PdNi₅ (space group P6̄m2) was studied in DFT-HSE06, where its net moment equals 0.82 μB/atom.

Within TASK, gadolinium orthotantalate (space group P2/c) (-2% biaxial strain in the (001) plane) is found to have a net moment of 1.17 μB/atom. When unstrained GdTaO4 (C2/c) is measured, the saturation moment per atom is 1.147 μB (powder, saturating magnetisation at 2 K and 9 T).

RhCu (space group R3̄m) (on the lattice of PtCu) was studied in PBEsol+SOC, where its net moment equals 0.00 μB/atom.

MoVS₃Se (space group P3m1) was studied in rVV10, where its net moment equals 0.14 μB/atom.

Pt3Rh (space group P-6m2) (on the lattice of Pt3Au) was studied in HSEsol, where its net moment equals 0.78 μB/atom.

Within r2SCAN+D3(BJ), TiBr₂Cl (space group P1) is found to have a net moment of 0.25 μB/atom.

Within rVV10, AlCrO₂Cl₂ (space group Pmm2) is found to have a net moment of 0.50 μB/atom.

MnIr2 (space group Cmmm) (+3.6% uniaxial strain along [010]) was studied in BEEF-vdW, where its net moment equals 0.86 μB/atom.